Calculated properties

[LDA] WCu [Pm-3m]: calculated band gap = 0.00 eV
[HSE06] MgSnN₂ (magnesium tin nitride) [P3m1], under an applied pressure of 20 GPa: calculated Eg (direct) = 1.341 eV [expt.: MgSnN2 (alloy, Fm-3m) at ambient pressure: band gap = 2.3 eV]
[LAK] PbFI [P4/nmm]: atomic volume = 28.4 A^3/atom [expt.: volume = 26.33 Å³/atom (293 K, diffraction)]
[PBE+U] RbMnBO₃ [P2₁3]: atomic volume = 15.8 A^3/atom
[PBE] CdSnO3 [C2/m], -3% biaxial strain in the (001) plane, other dimensions held (remark: doubtful): mh* (harmonic average over directions) = 4.503 m_0
[WC] Hf₃Si₃N₈ [C2]: calculated band gap = 1.78 eV
[PBEsol] ordered SnS₀.₅Se₀.₅ [P4/nmm]: ΔHf = -0.44 eV/atom
[PBE] CuScO₂ (copper scandium oxide) [P6₃/mmc], at the lattice parameters of CuGaO₂: calculated Eg (direct) = 2.020 eV [expt.: unstrained CuScO2 (3-layer polytype, R-3m): optical gap = 3.88 eV (powder, UV-vis absorption spectra)]